First-principles data

| Compound | Symmetry | Case | Functional | Remark | Result | experiment |
|---|---|---|---|---|---|---|
| CuInSe₂ | P6₃/mmc | - | r2SCAN+D4 | - | hole effective mass (harmonic mean over directions) 0.657 m₀; G_VRH 9.29 GPa; Young's modulus (Voigt–Reuss–Hill average) 26.42 GPa; elastic stiffness c11 66.82 GPa; elastic stiffness c12 32.23 GPa | CuInSe2 (I-42d): shear modulus 21.81 GPa (polycrystal, 295 K, from pulse-echo speeds of sound); CuInSe2 (chalcopyrite, I-42d): hole mass 0.73 m_e, Young's modulus 68.8 GPa (ultrasound) |
| CaCd₂ZnO₄ | Cm | - | PBE | - | hole effective mass (harmonic mean over directions) 0.542 m₀; E − E(Pm order, 46% unlike pairs) -7.415 meV atom⁻¹ | - |
| MgO | - | - | TPSS | - | hole effective mass (harmonic mean over directions) 0.874 m₀ | - |
| Hf₂ZrTiSe₈ | I4̄2m | - | PBE | doubtful: the gap is so narrow that the bands may be inverted | hole effective mass (harmonic mean over directions) 0.325 m₀ | - |
| Cu₂InGaTe₄ | I4̄ | uniaxial strain ε = -1.5% along [001] | PBEsol | doubtful: the gap is so narrow that the bands may be inverted | hole effective mass (harmonic mean over directions) 0.078 m₀ | - |
| Sn₃PtS₇Se | R3m | uniaxial strain ε = +0.5% along [0001] | PBEsol | - | hole effective mass (harmonic mean over directions) 0.876 m₀; strain-induced change in total energy 0.167 meV atom⁻¹; longitudinal stress in uniaxial tension (+) or compression (−) 0.468 GPa | - |
| LiBiO₂ | P6̄m2 | - | PBE+rVV10L | - | hole effective mass (harmonic mean over directions) 0.240 m₀ | - |
| Sc2O2S | P63/mmc | - | PBE | - | hole effective mass (harmonic mean over directions) 0.898 m₀ | - |
| ordered In₀.₇₅Ga₀.₂₅Se | P3m1 | uniaxial strain ε = -0.5% along [0001] | LDA | doubtful: the gap is so narrow that the bands may be inverted | hole effective mass (harmonic mean over directions) 0.076 m₀ | - |
| α-quartz-type GaAsO₄ | - | - | RPBE+D3 | doubtful | hole effective mass (harmonic mean over directions) 5.956 m₀ | - |
| Al₅InGa₂Sb₂As₆ | Pm | uniaxial strain ε = +2% along [010] | r2SCAN+rVV10 | - | hole effective mass (harmonic mean over directions) 0.313 m₀ | - |
| CuAgCl2 | P-4m2 | - | MS2 | - | hole effective mass (harmonic mean over directions) 0.856 m₀ | - |
| Ca₂AlTaO₆ | P4/mmm | - | PBE | - | hole effective mass (harmonic mean over directions) 1.202 m₀ | - |
| HfZr2GeO8 | Amm2 | - | r2SCAN+rVV10 | doubtful | hole effective mass (harmonic mean over directions) 1.703 m₀ | - |
| YAl₂BN₄ | Cm | under 6 GPa | AM05 | - | hole effective mass (harmonic mean over directions) 0.733 m₀ | - |
| MgPb₂S₂Se | Immm | - | LDA | - | hole effective mass (harmonic mean over directions) 0.203 m₀ | - |